Calculated properties

We ran optB88-vdW on MgHf2C (space group P63/mmc) and found that its mean atomic volume is 18.2 Å³ per atom.

When Pd8TeS (space group P-4) is calculated with HSE06, the mean atomic volume is 15.9 Å³ per atom.

When Zr$_6$CdGa (space group Pm-3) is calculated with rSCAN, the mean atomic volume is 21.3 Å³ per atom.

When Rb$_2$ZnO$_2$ (space group I4/mmm) is calculated with LDA, the mean atomic volume is 20.5 Å³ per atom. Measurements on Rb2ZnO2 (P21/c) find a volume of 21.15 Å³/atom (diffraction).

We ran PBEsol on ordered Cd$_{0.25}$Mg$_{0.25}$Zn$_{0.5}$Te (space group I-4) and found that its mean atomic volume is 30.7 Å³ per atom.

We ran HSE06 on MgBe5S2Te4 (space group P3m1) (-3% uniaxial strain along [0001]) and found that its mean atomic volume is 20.8 Å³ per atom.

We ran PBEsol on L12 MnNi3 (space group Pm-3m) (+1% uniaxial strain along [110]) and found that its mean atomic volume is 10.8 Å³ per atom. As measured, unstrained MnNi3 (Pm-3m) has a volume of 11.60 Å³/atom (diffraction).

We ran HSE06 on Zr$_3$N$_2$ (space group R-3m) (under 4.5 GPa) and found that its mean atomic volume is 14.1 Å³ per atom.

When Fr2Ga2Sb2O (space group C2/m) is calculated with r²SCANh, the mean atomic volume is 31.9 Å³ per atom.

When Zr$_3$Ti$_6$CN$_2$ (space group C2/m) ((001) in-plane biaxial strain of +2.4%) is calculated with r2SCAN, the mean atomic volume is 15.9 Å³ per atom.

When hexagonal Mn3Ge (space group P63/mmc) is calculated with HSE06, the mean atomic volume is 16.5 Å³ per atom.

When Au$_2$AgGa (space group I4/mmm) is calculated with r²SCAN-L, the mean atomic volume is 17.6 Å³ per atom.

We ran SCAN on ZrPt$_2$O$_6$ (space group P-31m) and found that its mean atomic volume is 11.4 Å³ per atom.

When Sc$_3$P$_2$Se (space group Immm) is calculated with OFR2, the mean atomic volume is 18.9 Å³ per atom.

We ran LDA on Cs$_2$SiH$_6$ (space group Fm-3m) and found that its mean atomic volume is 15.3 Å³ per atom.

We ran PET-OMat-S (machine-learned potential) on VCr$_3$Ru$_4$ (space group Im-3m) and found that its mean atomic volume is 13.4 Å³ per atom.

We ran SCAN+rVV10 on HfPtGa (space group P-6m2) and found that its mean atomic volume is 16.4 Å³ per atom.

We ran r2SCAN on HfAg$_2$ (space group P6/mmm) and found that its mean atomic volume is 18.3 Å³ per atom.

When NaCu$_3$SSe (space group P3m1) is calculated with HSE06, the mean atomic volume is 23.0 Å³ per atom.

When RuNi2Al3 (space group P4/mmm) is calculated with SevenNet-0 (machine-learned potential), the mean atomic volume is 12.6 Å³ per atom.

When α-As2Te3 (space group C2/m) is calculated with SCAN+rVV10, the mean atomic volume is 28.6 Å³ per atom. As measured, it has a volume of 28.45 Å³/atom (diffraction).

We ran HSE06 on Y$_2$HfN$_3$ (space group P-3m1) and found that its mean atomic volume is 13.3 Å³ per atom.

We ran PBEsol on double perovskite strontium aluminum tantalate (space group Fm-3m) (uniaxial strain ε = -1.2% along [001]) and found that its mean atomic volume is 11.7 Å³ per atom.

We ran rVV10 on GeFBr (space group Pmn2$_1$) and found that its mean atomic volume is 21.8 Å³ per atom.

We ran SCAN+rVV10 on NaMgBiO4 (space group I-4) (at 20 GPa) and found that its mean atomic volume is 11.1 Å³ per atom.

When CaLaPd$_2$As$_2$ (space group P-3m1) (uniaxial strain ε = +2.4% along [11-20]) is calculated with PBEsol, the mean atomic volume is 21.3 Å³ per atom.

We ran LDA on cubic perovskite BaNbO$_3$ (under 15 GPa) and found that its mean atomic volume is 12.6 Å³ per atom. When BaNbO3 (Pm-3m) at ambient pressure is measured, the volume is 13.18 Å³/atom (diffraction).

We ran vdW-DF-C09 on B$_{12}$SiC (space group R3m) and found that its mean atomic volume is 8.1 Å³ per atom.

We ran PBEsol on Ca4S3Se (space group Pm-3m) and found that its mean atomic volume is 23.1 Å³ per atom.

We ran PET-OMat-S (machine-learned potential) on ordered Ta$_{0.5}$Nb$_{0.5}$Co$_3$ (space group Fm-3m) ((110) in-plane biaxial strain of +1%) and found that its mean atomic volume is 12.2 Å³ per atom.

We ran PET-MAD-S 1.6+D3(BJ) (machine-learned potential) on ordered Cs$_{0.5}$Rb$_{0.5}$CdP (space group P4mm) ((001) in-plane biaxial strain of -0.8%) and found that its mean atomic volume is 27.7 Å³ per atom.

We ran PBEsol on CsLuSeTe (space group R3m) and found that its mean atomic volume is 33.1 Å³ per atom.